First-principles data

Within r²SCAN, ScPt2Ga [P63/mmc] is found to have an electric field gradient V_zz at Pt of -18.0 ×10²¹ V/m² and an EFG asymmetry parameter η at the Pt site of 0.00.
YAuGa4 [Cmcm] was studied in r²SCAN, where its electric field gradient V_zz at Au equals 4.06 ×10²¹ V/m², its EFG asymmetry parameter η at the Au site equals 0.57, its magnitude of C_Q(Au) equals 53.7 MHz and its highest ν_NQR(Au) equals 28.3 MHz.
Within r2SCAN+SOC, SrIr2O6 [P-31m] is found to have a magnetic anisotropy energy density of 7.25 MJ/m³ and a MCA energy of 2.9 meV per magnetic atom.
Within r2SCAN+SOC, Co2VGa [P4/mmm] is found to have a magnetic anisotropy energy density of 0.090 MJ/m³, a MCA energy of 0.013 meV per magnetic atom, a μ₀H_a of 0.42 T, a magnetic hardness parameter √(K/(μ₀M_s²)) of 0.63 and a BH_max limit of 57 kJ/m³.
The 197Au Mössbauer parameters of ScRhAuZn [I-4m2] was studied in r²SCAN, where its electric quadrupole splitting at the gold nucleus equals 1.55 mm/s, its electric field gradient V_zz at Au equals 14.6 ×10²¹ V/m² and its EFG asymmetry parameter η at the Au site equals 0.00.
Within HSE06, Pd on Ti's site in amorphous TiO2 (mean over sites) (remark: this method failed its lab check; a learned potential made the glass) is found to have an effective Hubbard correlation energy U of the defect in the -2 charge state of 1.28 eV and an effective Hubbard correlation energy U of the defect in the -3 charge state of 0.53 eV.
Within r2SCAN+SOC, holes in ScZn3P3 [P63/mmc] (remark: The undoped crystal's own electrons and holes change the coefficient by 10 μV/K or more up to 10¹⁹ per cm³ at 600 K and up to 10²⁰ at 900 K, and the second set's often at heavier doping and lower temperature too. Those values hang on the gap, and on giving electrons and holes the same relaxation time. r2SCAN usually makes a gap too narrow) is found to have a max. power factor/τ (Seebeck magnitude ≥ 100 μV/K, T = 300 K) of 5.3 ×10¹⁰ W/(m K² s) and a max. power factor/τ (Seebeck magnitude ≥ 100 μV/K, T = 600 K) of 13 ×10¹⁰ W/(m K² s).
Within HSE06+SOC, p-type conduction in CsGa7 [R-3m] is found to have a thermoelectric power (TEP) at 900 K with doping of 1e+21 per cubic centimetre of 3 μV/K.
Within r²SCAN, YScPt2 [P4/mmm] is found to have an electric field gradient V_zz at Pt of -3.16 ×10²¹ V/m² and an EFG asymmetry parameter η at the Pt site of 0.00.
Within r2SCAN with HSE06's shift, Sb50Te20Se17Ge13 glass (remark: a learned potential made the glass; this method failed a lab check: Tauc gap, between like materials) is found to have a calculated E_g (Tauc) of 0.400 eV.
Within r²SCAN, CeHg3 [P63/mmc] is found to have an electric field gradient V_zz at Hg of -13.2 ×10²¹ V/m², an EFG asymmetry parameter η at the Hg site of 0.95, a magnitude of C_Q(Hg) of 124 MHz and a highest ν_NQR(Hg) of 70.6 MHz.
Within r2SCAN with HSE06 band edges, In on W's site in In6WO12 [R-3] (in the growth that favours it most) (remark: further charges may be stable) is found to have a formation energy E_f of the defect with charge +1 for a Fermi level at the top of the valence band of 4.12 eV, a formation energy E_f of the defect with charge 0 for a Fermi level at the top of the valence band of 4.83 eV, a formation energy E_f of the defect with charge -1 for a Fermi level at the top of the valence band of 6.42 eV, a formation energy E_f of the defect with charge -2 for a Fermi level at the top of the valence band of 8.00 eV and a formation energy E_f of the defect with charge -3 for a Fermi level at the top of the valence band of 9.44 eV.
FrCdAuS2 [Cmme] was studied in r2SCAN+rVV10, where its electric field gradient V_zz at Au equals -53.5 ×10²¹ V/m² and its EFG asymmetry parameter η at the Au site equals 0.40.
The 193Ir Mössbauer parameters of AgIrTe4 [P2/m] was studied in r2SCAN+rVV10, where its electric quadrupole splitting at the iridium nucleus equals 1.23 mm/s, its electric field gradient V_zz at Ir equals 7.94 ×10²¹ V/m² and its EFG asymmetry parameter η at the Ir site equals 0.13.
Within r²SCAN, the 193Ir Mössbauer spectrum of Sc3IrPd2Al3 [P-62m] is found to have an electric quadrupole splitting at the iridium nucleus of -3.35 mm/s, an electric field gradient V_zz at Ir of -21.7 ×10²¹ V/m² and an EFG asymmetry parameter η at the Ir site of 0.00.
Within HSE06, Si-site Al adjacent to C-site B in 4H-silicon carbide [P63mc] is found to have a binding energy of the complex (Al_Si⁰ + B_C¹⁺ + 3 h⁺ → (Al_Si–B_C)⁴⁺, positive means attraction) of 1.29 eV, a binding energy of the complex (Al_Si⁰ + B_C⁰ → (Al_Si–B_C)⁰, positive means attraction) of 1.06 eV, a binding energy of the complex (Al_Si¹⁻ + B_C⁰ → (Al_Si–B_C)¹⁻, positive means attraction) of 0.29 eV and a binding energy of the complex (Al_Si¹⁻ + B_C¹⁻ → (Al_Si–B_C)²⁻, positive means attraction) of -1.02 eV.
Within r²SCAN, VCrMn2 [Fm-3m] (remark: may be wrong, to judge by measurements) is found to have a spin stiffness D of 10200 meV Å² and a micromagnetic exchange constant of 74 pJ/m.
Sc4PtCu2Zn [R-3m] was studied in r²SCAN, where its electric field gradient V_zz at Pt equals 0.86 ×10²¹ V/m² and its EFG asymmetry parameter η at the Pt site equals 0.00.
Within HSE06+SOC, YAgSe2 [P-421m] is found to have a Seebeck coefficient α at 900 K without doping of -123 μV/K.
Within r2SCAN with HSE06 band edges, Hf3Rh5 on In2AsP(001) (remark: this method failed its lab check) is found to have a φ_Bn of -0.12 eV.
Within r²SCAN, Ca5TaN4F2 [Amm2] is found to have a first-neighbor distance r(Ta–N) of 1.95 Å, a first-neighbor distance r(Ca–N) of 2.27 Å and a first-neighbor distance r(Ca–F) of 2.36 Å.
An O vacancy in magnesium orthovanadate (Mg3V2O8) [R-3m] (site 18h at 0.15 0.85 0.58, in the growth that favours it most) was studied in r2SCAN with HSE06 band edges (remark: further charges may be stable), where its formation energy E_f of the defect with charge +2 for a Fermi level at the top of the valence band equals -3.48 eV and its formation energy E_f of the defect with charge +1 for a Fermi level at the top of the valence band equals -1.03 eV.
LaIrP [I41md] was studied in r²SCAN, where its √⟨u²⟩ per Cartesian component for La at 298 K equals 0.083 Å, its √⟨u²⟩ per Cartesian component for Ir at 298 K equals 0.082 Å and its √⟨u²⟩ per Cartesian component for P at 298 K equals 0.084 Å.
Within r2SCAN with HSE06 band edges, Cl on O's site in BiNbO4 [P-1] (site 2i at 0.49 0.1 0.32, in the growth that favours it most) (remark: further charges may be stable) is found to have a formation energy E_f of the defect with charge +1 for a Fermi level at the top of the valence band of -0.88 eV.
La4SbAs2 [Cmcm] was studied in r2SCAN+rVV10, where its N(E_F) with SOC equals 0.65 per eV per atom.
When SbF3 (Ama2) is measured, a = 7.26, b = 7.46, c = 4.95 Å (single crystal, single-crystal diffraction, on the paper's own axes). antimony trifluoride (SbF3) [Ama2] was studied in revTPSS, where its a-axis lattice constant equals 7.048 Å, its unit cell dimension b equals 7.782 Å and its c-axis length equals 5.144 Å.
As measured, Si (Fd-3m) has a defect level below the conduction band of 0.22 eV (single crystal, for Pd, acceptor, substitutional). Pd on Si's site in diamond cubic Si [Fd-3m] was studied in r2SCAN with HSE06 band edges (remark: further charges may be stable), where its (0/1-) CTL below the CBM equals 0.12 eV.
NaHgAuS2 [Pccm] was studied in r2SCAN+rVV10, where its electric field gradient V_zz at Hg equals -12.8 ×10²¹ V/m² and its EFG asymmetry parameter η at the Hg site equals 0.51.
Within DD-RSH-CAM, Zn-site Cr in indium gallium zinc oxide (ZnInGaO4) [R3m] is found to have an E_ZPL (hole capture, initial charge +1) of 2.30 eV.
La8Ir2In [C2/m] was studied in r²SCAN, where its electric field gradient V_zz at Ir equals 15.1 ×10²¹ V/m², its EFG asymmetry parameter η at the Ir site equals 0.97, its magnitude of C_Q(Ir) equals 298 MHz, its highest ν_NQR(Ir) equals 171 MHz, its electric field gradient V_zz at In equals 3.66 ×10²¹ V/m² and its EFG asymmetry parameter η at the In site equals 0.62.
Within r2SCAN+rVV10, C12H14IN6O2S [P-1] is found to have a calculated bandgap of 0.62 eV.
Within r2SCAN+SOC, V2RhPt8 [C2/m] is found to have an orbital contribution to the V magnetic moment with spins oriented along [1 0 −0.30] of 0.062 μ_B, an orbital contribution to the Rh magnetic moment with spins oriented along [1 0 −0.30] of 0.008 μ_B, an orbital contribution to the V magnetic moment with spins oriented along [0.17 0 1] of 0.075 μ_B and an orbital contribution to the Rh magnetic moment with spins oriented along [0.17 0 1] of 0.010 μ_B.